With SevenNet-0 (machine-learned potential), we obtain for tetragonal lutetium niobate (LuNbO4) (P-4m2) a cell volume per atom of 11 Å^3/atom. Calculations on monoclinic Ti3PdSi4 (Pm) (biaxial ε_∥ = -2%, (001) plane) with GGA-PBEsol yield an average DOS within approximately ±0.2 eV of the Fermi level of 0.669 states/eV per atom, an E(ε) − E(0) of 6.794 meV/atom and a ⟨σ_∥⟩ (tension positive) of -3.716 GPa. Calculations on orthorhombic Si2GeSn (Pmma) (uniaxial strain ε = +1.6% along [100]) with SCAN yield an average DOS within approximately ±0.2 eV of the Fermi level of 0.079 states/eV per atom. Calculations on a 2D form of TaNbS4 with GGA-PBEsol yield a unit cell dimension a of 3.297 angstrom, a cell length b of 5.725 angstrom, an average nearest-neighbor distance ⟨d_NN⟩ of 2.456 angstrom and a thickness between the outermost atoms of 3.140 angstrom. Calculations on cubic Pb2HfTiO6 (Fm-3m) with GGA-PBE yield a K_0 of 170 GPa. Calculations on hexagonal barium zirconium selenide (P63/mmc) with optB86b-vdW (remark: doubtful: it includes the strain energy of another functional's geometry) yield an enthalpy of formation of -1.7 eV atom⁻¹. With r²SCAN, we obtain for cubic TiNbRu2 (Fm-3m) (under an applied pressure of 5 GPa) a lowest q = 0 optical phonon frequency ν_opt (minus sign if imaginary) of 190.5 cm⁻¹. Calculations on monoclinic Li2CuTeS3I (Cm) (biaxial ε_∥ = +2%, (010) plane) with GGA-PBE (remark: doubtful) yield a c-axis length of 5.917 angstrom, a longest Li–neighbour distance in the first coordination sphere of 2.667 angstrom and an ε_zz (z normal to the (010) plane) of -0.888 %. Calculations on CaZn2P2 (P-3m1) (-1.5% biaxial strain in the (11-20) plane) with GLLB-SC yield a computed bandgap energy of 1.2 eV. Calculations on tetragonal lead titanate (uniaxial strain ε = -0.8% along [110]) with GGA-PBEsol yield a cell volume per atom of 13 Å^3/atom. In experiments on unstrained PbTiO3 (P4mm), the volume is 12.62 Å³/atom (298 K, diffraction). Calculations on tetragonal PtCoNiSi6 (I4mm) with GGA-PBE yield a cell volume per atom of 14 Å^3/atom. With GGA-PBEsol, we obtain for hexagonal silicon carbide (SiC) (P-6m2) an average DOS within approximately ±0.2 eV of the Fermi level of 0.289 states/eV per atom, an average electron speed at the Fermi level of 10.82 10⁵ m/s and a total energy with respect to the R3m structure of 1236 meV/atom. With vdW-DF-cx, we obtain for orthorhombic Ru3Ni (Immm) (under an applied pressure of 3 GPa) a cell volume per atom of 13 Å^3/atom. With GGA-PBEsol, we obtain for tetragonal BaPbHf2O6 (P4/mmm) (remark: doubtful) a m_e* of 0.45 m_0. With LDA, we obtain for hexagonal MgBi (P-6m2) (biaxial ε_∥ = -1%, (0001) plane) a lowest q = 0 optical phonon frequency ν_opt (minus sign if imaginary) of 112.8 cm⁻¹. Calculations on trigonal AuIn2 (P-3m1) with GGA-PBE yield an enthalpy of formation of -0.1 eV atom⁻¹. Experimentally, AuIn2 (Fm-3m) has a formation enthalpy of -18 kcal/mol (298.15 K). Calculations on trigonal HgZnSTe (P3m1) (biaxial ε_∥ = -0.75%, (0001) plane) with r²SCAN+D3(BJ) (remark: doubtful: the gap is so narrow that the bands may be crossed or inverted) yield a computed bandgap energy of 0.1 eV. With GGA-PBEsol, we obtain for HfTa4C5 (C2/m) (-2.4% uniaxial strain along [010], other dimensions held) a computed bandgap energy of 0.0 eV. With GLLB-SC, we obtain for Pb4Zn2SeTe5 (Pm) (-2.4% biaxial strain in the (010) plane) a hole conductivity effective mass (directional harmonic mean) of 0.316 m_0. Calculations on titanium dioxide(B) (biaxial ε_∥ = +1.2%, (010) plane) with GGA-PBEsol yield a unit cell dimension a of 12.32 angstrom, a cell length b of 3.698 angstrom, a c-axis length of 6.616 angstrom, a ρ of 3.680 g/cc, an average nearest-neighbor distance ⟨d_NN⟩ of 1.855 angstrom and a smallest first-neighbour distance of titanium of 1.774 angstrom. Measurements on TiO2 (C2/m) find a = 12.197, b = 3.754, c = 6.535 Å (on the paper's own axes). Measurements on unstrained TiO2 (TiO2(B), monoclinic, C2/m) find a density of 3.73 g/cm³. Calculations on tetragonal FePt2Ni5 (P4/mmm) (+1.5% biaxial strain parallel to (001), zero out-of-plane strain) with PET-OMat-S (machine-learned potential) yield an E(ε) − E(0) of 6.122 meV/atom and a ⟨σ_∥⟩ (tension positive) of 5.417 GPa. Calculations on TiSi2C3 (P3m1) with GGA-PBEsol yield a G_VRH of 85.23 GPa, a VRH-averaged elastic modulus E of 223.7 GPa, a second-order elastic constant C11 of 384.9 GPa, a second-order elastic constant C12 of 114.4 GPa and a second-order elastic constant C13 of 97.62 GPa. Calculations on a 2D form of Zr3Cl4F2 (uniaxial strain of -1.5% in the sheet plane, transverse to the shortest primitive vector) with PW91 yield an E_vac − E_VBM of 4.1 eV. Calculations on rhombohedral Al2AsSb (R3m) with rSCAN yield a m_e* of 0.12 m_0.